DFT results

SevenNet-0 (machine-learned potential) gives LaO₆Sn₂Ta (space group Pmm2) an atomic volume of 17.6 Å³ per atom.
LDA gives CsKWF6 (space group P42/mmc) a formation energy from the elements of -2.73 eV per atom.
GFN1-xTB (tight binding) predicts that Ge₃Si (space group R3̄m) (biaxially strained by +2% in the (0001) plane) has an atomic volume of 24.3 Å³ per atom.
PET-OMat-S (machine-learned potential) predicts that Fe6PdSn4 (space group R-3m) has a bulk modulus of 95 GPa.
LDA predicts that Li₃Sb (space group P4/mmm) has an atomic volume of 17.4 Å³ per atom. Measurements on Li3Sb (Fm-3m) find a volume of 17.64 Å³/atom (diffraction).
r2SCAN+rVV10 predicts that MoW3S8 (space group Imm2) (-3% biaxial strain in the (010) plane, other dimensions held) has a hole effective mass mh* harmonically averaged over directions of 0.803 m_0, a ΔE vs. the undeformed cell of 33.96 meV per atom and an avg. in-plane stress (+ = tension) of -10.55 GPa.
PBEsol gives Al₃InN₄ (space group P3m1) (at a pressure of 2 GPa) a static dielectric constant of 9.7.
SevenNet-0 (machine-learned potential) predicts that BaHf₂O₆Sr (space group Amm2) (biaxially strained by +2% in the (001) plane) has a ΔE vs. the undeformed cell of 11.07 meV per atom and an avg. in-plane stress (+ = tension) of 5.933 GPa.
LDA gives Co₃Fe (space group Pm3̄m) a computed bandgap of 0.00 eV.
MS2 predicts that antifluorite Na2Se (space group Fm-3m) (+2% uniaxial strain along [001], other dimensions held) has a computed bandgap of 2.59 eV.
r2SCAN predicts that Al₂LiNaO₄ (space group C222₁) (remark: doubtful: it includes the strain energy of another functional's geometry) has a formation energy from the elements of -2.92 eV per atom.
AM05 predicts that rocksalt BrRb (at a pressure of 0.5 GPa) has a computed minimum vertical band gap of 4.431 eV. As measured, BrRb (NaCl structure, Fm-3m) at ambient pressure has a band gap of 7.2 eV.